We ran r2SCAN meta-GGA on CaCu2Al [R-3m] and found that its formation energy is -0.28 eV per atom.
When NiS [F-43m] is calculated with DFT-LDA, the volume is 14.9 Å³ per atom. In experiments on NiS (R3m), the volume is 14.02 Å³/atom (diffraction).
When Bi2S2Te [I4/mmm] is calculated with HISS, the volume is 27.1 Å³ per atom.
When Zr3N [P6322] is calculated with MACE-MPA-0 (machine-learned potential), the volume is 18.2 Å³ per atom.
We ran DFT (PBEsol) on Na5H4F [C2/m] and found that its volume is 13.4 Å³ per atom.
We ran r2SCAN+SOC on Ca2RuGaN [P4/mmm] and found that its density of states within about 0.2 eV of the Fermi level is 0.282 states/eV per atom.
When Ag2CdSiTe4 [I-42m] is calculated with SCAN+rVV10, the mean electron effective mass is 0.07 electron masses.
When CdB2SiO6 [R-3] is calculated with HSE06 hybrid DFT (remark: without LO-TO splitting), the highest zone-center phonon frequency is 1281 cm⁻¹.
When ScZrBi [I4/mmm] is calculated with DFT (PBEsol) (remark: without LO-TO splitting), the highest zone-center phonon frequency is 218 cm⁻¹.
When Sr2SeTe [R-3m] is calculated with DFT (PBEsol), the volume is 32.9 Å³ per atom.
When TaVIr2 [I-4m2] is calculated with PET-OMat-S (machine-learned potential) (remark: without LO-TO splitting), the highest zone-center phonon frequency is 237 cm⁻¹.
When AgCu2AsSe4 [Pmn21] (lattice parameters set to AgCu2AsS4 values) is calculated with DFT-LDA, the calculated band gap is 0.00 eV.
When B2 NiAl [Pm-3m] (+2% uniaxial strain along [110], other dimensions held) is calculated with optB88-vdW, the lowest optical phonon at the zone centre (negative if imaginary) is 253.2 cm⁻¹.
When Mg2ZrN2 [P-3m1] is calculated with PET-OMat-S (machine-learned potential), the lowest optical phonon at the zone centre (negative if imaginary) is 161.1 cm⁻¹.
We ran mBEEF on TaHfMoS6 [P3m1] (remark: doubtful: it includes the strain energy of another functional's geometry) and found that its formation energy is -1.04 eV per atom.
We ran r2SCAN meta-GGA on Pt3Cu [I4/mmm] (lattice parameters set to Co3Cu values) and found that its density of states within about 0.2 eV of the Fermi level is 0.787 states/eV per atom and its mean Fermi velocity is 3.860 10⁵ m/s.
We ran DFT (PBEsol) on Cd3Hg3S2Se4 [P-3m1] (lattice parameters set to Cd3Sn3S2Se4 values) and found that its mean distance to the nearest neighbour is 2.848 Å and its mean distance from the Hg site to its 6 nearest neighbours is 2.893 Å.
We ran DFT (PBEsol) on Sr2HfPtO6 [C2/m] (under biaxial strain of +1.5% in the (001) plane) and found that its lowest optical phonon at the zone centre (negative if imaginary) is 49.63 cm⁻¹, its mean electronic relative permittivity is 5.648 and its long-wavelength refractive index (mean over directions) is 2.377.
We ran HISS on La2RuGe [Amm2] (remark: without LO-TO splitting) and found that its highest zone-center phonon frequency is 197 cm⁻¹.
When CuHf2As3 [P-4m2] is calculated with HSE06 hybrid DFT, the density of states within about 0.2 eV of the Fermi level is 0.245 states/eV per atom, the shear modulus (Hill average) is 51.68 GPa, the Young's modulus (Hill average) is 136.0 GPa, the elastic constant C11 is 210.7 GPa, the elastic constant C12 is 91.16 GPa and the elastic constant C13 is 74.96 GPa.
When Ca2Au3Si [R-3m] is calculated with r2SCAN meta-GGA, the formation energy is -0.61 eV per atom.
We ran r2SCAN meta-GGA on NaScO2 [R-3m] (12 GPa) and found that its density of states within about 0.2 eV of the Fermi level is 0.702 states/eV per atom and its mean Fermi velocity is 1.917 10⁵ m/s.
We ran DFT-LDA on TiRuIrGa [F-43m] and found that its calculated band gap is 0.00 eV.
When TiV3O6 [R3] is calculated with DFT (PBEsol) (remark: doubtful), the shear modulus (Hill average) is 91.41 GPa, the Young's modulus (Hill average) is 243.7 GPa, the elastic constant C11 is 334.7 GPa, the elastic constant C12 is 176.2 GPa, the elastic constant C13 is 198.6 GPa and the elastic constant C33 is 386.7 GPa.
When TaRu [Cmmm] is calculated with MACE-MPA-0 (machine-learned potential), the volume is 16.1 Å³ per atom. Measurements on TaRu (P4/mmm) find a volume of 15.79 Å³/atom (diffraction).
We ran HSE06 hybrid DFT on K2PbHfTe4 [P2/m] (0.5 GPa) and found that its volume is 34.8 Å³ per atom.
When Y2SeH4 [R-3m] is calculated with HSEsol (remark: without LO-TO splitting), the highest zone-center phonon frequency is 1255 cm⁻¹.
When In4Pb [C2/m] is calculated with DFT-LDA, the volume is 25.7 Å³ per atom.
When Pt2CuLi [Pmmm] is calculated with HSE06 hybrid DFT, the density of states within about 0.2 eV of the Fermi level is 0.334 states/eV per atom, the mean Fermi velocity is 7.998 10⁵ m/s, the shear modulus (Hill average) is 48.05 GPa, the Young's modulus (Hill average) is 129.6 GPa, the Poisson's ratio (Hill average) is 0.349 and the longitudinal speed of sound in a polycrystal is 3.834 km/s.
When PbO [P63mc] is calculated with vdW-DF (remark: without LO-TO splitting), the highest zone-center phonon frequency is 434 cm⁻¹.
When Au2InSnSb2 [R3m] is calculated with HSE06 hybrid DFT, the formation energy is -0.04 eV per atom.
When ScV2N3 [Immm] is calculated with BEEF-vdW (remark: doubtful: it includes the strain energy of another functional's geometry), the formation energy is -1.19 eV per atom.